Computed values

Crystal, Space group, Case, Method, Remark, Result, measured
La-Pt-Ga compound LaPt4Ga6, P-6m2, -, HISS, -, mean density of states in a window of roughly ±0.4 eV centred on EF 0.294 states/eV per atom, -
BaIr2Sn2, P4/nmm, "(100) surface, 4.5 Å film", hybrid DFT (HSE06), doubtful, E_vac − EF 3.3 eV, -
RbLiMoO4 (rubidium lithium molybdenum oxide), Cc, "palladium atom occupying a lithium lattice site, 1 in 4", DFT-PBEsol, -, computed largest energy gap near the Fermi level 1.589 eV; computed occupied-unoccupied gap 0.569 eV, -
Ca-Mg-Zn-Al compound Ca2MgZn4Al3, P-4m2, "neutral calcium-on-aluminum antisite (5-fold site), 30-atom cell, from the pure elements", r2SCAN+D3(BJ)-ATM, -, formation energy 1.3 eV, -
Ir-Rh-Zn-Al compound IrRhZnAl, F-43m, -, PET-OMAD-S (machine-learned potential), -, lowest q = 0 optical phonon frequency ν_opt (minus sign if imaginary) 171.6 1/cm, -
Mg2FeTaO6 (magnesium iron tantalum oxide), R3, -, SevenNet-0 (machine-learned potential), not the ground state, Hill-averaged shear modulus GH 71.02 GPa; Hill-averaged Young's modulus 184.7 GPa; second-order elastic constant C11 263.3 GPa; second-order elastic constant C12 117.0 GPa; second-order elastic constant C13 96.48 GPa; second-order elastic constant C33 244.3 GPa, -
FKO6Te3, R-3, "neutral oxygen self-interstitial, 44-atom cell", r2SCAN+D4, -, computed largest energy gap near the Fermi level 2.995 eV; computed occupied-unoccupied gap 2.995 eV, -
IrIn8O8, I4/mmm, "neutral C interstitial, 34-atom cell", DFT (r2SCAN), -, mean density of states in a window of roughly ±0.4 eV centred on EF 0.004 states/eV per atom; total magnetic moment per cell 0.000 μB; largest on-site spin moment 0.000 μB, -
Ag3AsO4, R3c, -, optB88-vdW, -, cell volume per atom 15 Å³ per atom, Ag3AsO4 (P-43n): volume 14.31 Å³/atom (diffraction)
CoIn6, P4/mmm, -, rVV10, -, mean density of states in a window of roughly ±0.4 eV centred on EF 0.623 states/eV per atom, -
Ba-Mg-Au compound BaMgAu, P31m, "neutral magnesium self-interstitial, 27-atom cell", DFT-PBEsol, -, mean density of states in a window of roughly ±0.4 eV centred on EF 0.622 states/eV per atom, -
CS2V2, R-3m, "selenium atom occupying a sulfur lattice site, 1 in 14", optB88-vdW, doubtful: it includes the strain energy of another functional's geometry, energy of substitution 0.7 eV, -